Calculated properties

Q: What does r2SCAN+D3(BJ) give for CuP2VS6 (P2/c) (remark: not the ground state)?
A: The formation energy is -0.58 eV per atom.

In experiments on Ni3Al (Pm-3m), the formation enthalpy is -162 kJ/mol (solution calorimetry).
Task: estimate the RPA@PBEsol result for trinickel aluminide (Cmmm) (remark: doubtful: it includes the strain energy of another functional's geometry).
Answer: formation energy -0.29 eV per atom

Task: estimate the DFT (LDA) result for Mg6Te5Se (C2/m) (remark: doubtful: it includes the strain energy of another functional's geometry).
Answer: formation energy -0.90 eV per atom

Task: estimate the SG4 result for In3Se2S (P3m1) (remark: doubtful: it includes the strain energy of another functional's geometry).
Answer: formation energy -0.45 eV per atom

Q: What does rVV10 give for NbW2MoSe8 (P3m1)?
A: The formation energy is -0.57 eV per atom.

Task: estimate the DFT (PBEsol) result for LiYbSi (P-6m2).
Answer: formation energy -0.39 eV per atom

Q: What does DFT (PBEsol) give for potassium hexachlororuthenate(IV) (P-3m1)?
A: The formation energy is -1.23 eV per atom.

Q: What does DFT (PBEsol) give for FeAg3F7 (Cmmm)?
A: The formation energy is -1.42 eV per atom.

Q: What does MACE-MPA-0 (machine-learned potential) give for lanthanum orthoantimonate (I41/a)?
A: The formation energy is -2.50 eV per atom.

Q: What does DFT (LDA) give for TiSnTaSe6 (P3m1) (remark: doubtful: it includes the strain energy of another functional's geometry)?
A: The formation energy is -0.71 eV per atom.

Q: What does MACE-MPA-0+D3(BJ) (machine-learned potential) give for ZrSnO4 (Pmm2)?
A: The formation energy is -2.70 eV per atom.

Q: What does hybrid DFT (HSE06) give for Li4Cu3 (I4/mmm)?
A: The formation energy is 0.01 eV per atom.

Task: estimate the PET-OMat-S (machine-learned potential) result for DyCoAl2 (Cmcm).
Answer: formation energy -0.54 eV per atom

Q: What does PET-OMat-S (machine-learned potential) give for Pd6Ge2Si (P-62m)?
A: The formation energy is -0.61 eV per atom.

Task: estimate the LAK result for BeZn4S3Se2 (R3m) (remark: doubtful: it includes the strain energy of another functional's geometry).
Answer: formation energy -0.99 eV per atom

Task: estimate the DFT (PBEsol) result for Sr2MnNbO6 (I4/m).
Answer: formation energy -2.76 eV per atom